First-principles data

Q: What does HSE06@PBE give for InGaS₃ in R3̄ (uniaxial strain ∥ [0001]: +0.75%)?
A: The calculated bandgap energy is 1.03 eV.
In experiments on unstrained InGaS3 (P61), the band gap is 2.73 eV (imaging spectroscopic ellipsometry).

Task: estimate the GW (G₀W₀@PBE) result for HfSSe in P3m1.
Answer: calculated bandgap energy 1.32 eV

Task: estimate the LDA result for CuBiSeCl2 in Cmcm.
Answer: calculated bandgap energy 0.62 eV
Experimentally, CuBiSeCl2 (Pnma) has a band gap of 1.33 eV (powder, 300 K, diffuse reflectance).

Q: What does PBE give for 2H-CuInO₂?
A: The calculated bandgap energy is 0.27 eV.

Task: estimate the WC result for Li₂InSn in P6₃/mmc (P = 2 GPa).
Answer: calculated bandgap energy 0.00 eV

Q: What does r2SCAN give for Zr₂CN in P4/mmm (uniaxial strain ∥ [001]: -1.5%)?
A: The calculated bandgap energy is 0.00 eV.

Task: estimate the PBE0@PBE result for a 2D sheet of MoTe₂ (uniaxial strain εxx = +1.2%, x ∥ shortest lattice vector).
Answer: calculated bandgap energy 2.37 eV

Task: estimate the PBE0@PBE result for LiNaClBr in R3m (+3% biaxial strain in the (0001) plane).
Answer: calculated bandgap energy 6.39 eV

Task: estimate the HSE06 result for a 2D sheet of Zn₂SSe.
Answer: calculated bandgap energy 0.65 eV

Task: estimate the HSE06 result for BaSiF₆ in P2/m.
Answer: calculated bandgap energy 4.14 eV

Q: What does RPBE give for orthorhombic perovskite BaTiO₃?
A: The calculated bandgap energy is 2.52 eV.
When BaTiO3 (phase not stated) is measured, the band gap is 3.41 eV (polycrystal, thermal gap extrapolated to 0 K from high-temperature redox enthalpies, high-temperature equilibrium conductivity).

Task: estimate the HSE06@PBE result for LuSi2TaO8 in I-4 (-1.2% biaxial strain in the (001) plane).
Answer: calculated bandgap energy 5.46 eV

Task: estimate the LDA result for MoW₃S₈ in Imm2 (biaxially strained by -2% in the (010) plane).
Answer: calculated bandgap energy 0.75 eV
Experimentally, Mo0.25W0.75S2 (alloy, P63/mmc) has an optical gap of 1.9 eV (1 layer, reflectance contrast at room temperature).

Q: What does PBE give for cubic perovskite KMgF₃ (biaxially strained by -1% in the (110) plane)?
A: The calculated bandgap energy is 7.07 eV.

Task: estimate the r2SCAN+rVV10 result for CdZnO2 in P4/mmm.
Answer: calculated bandgap energy 0.00 eV

Q: What does rSCAN give for Ir (P = 10 GPa)?
A: The calculated bandgap energy is 0.00 eV.
Measurements on Ir (fcc, Fm-3m) at ambient pressure find a band gap of 0 eV (a metal, no gap).

Task: estimate the PBEsol result for CoAg₂Cu₂ in R3m (biaxially strained by +0.5% in the (0001) plane).
Answer: calculated bandgap energy 0.00 eV

Q: What does HSE06@PBE give for CsRbIn₂BrCl₅ in Imm2?
A: The calculated bandgap energy is 1.68 eV.

Q: What does B3LYP give for ScAlN₂ in P4/mmm (uniaxial strain ∥ [100]: +2%)?
A: The calculated bandgap energy is 2.24 eV.

Task: estimate the HSE06 result for Nb3AsP2 in Cc.
Answer: calculated bandgap energy 0.00 eV

Q: What does PBE+D3(BJ) give for ZrSnTe₄ in P3m1 ((0001) biaxial strain, ε∥ = +1.6%, ε⊥ = 0)?
A: The calculated bandgap energy is 0.00 eV.

Q: What does HSEsol give for cubic RbCdF₃ in Pm3̄m?
A: The calculated bandgap energy is 5.05 eV.

Task: estimate the GFN1-xTB (tight binding) result for WS2 in P63/mmc.
Answer: calculated bandgap energy 1.85 eV
In experiments on it, the band gap is 1.4 eV (indirect, bulk).

Q: What does PBE give for a 2D sheet of InSbSeTe₂?
A: The calculated bandgap energy is 0.33 eV.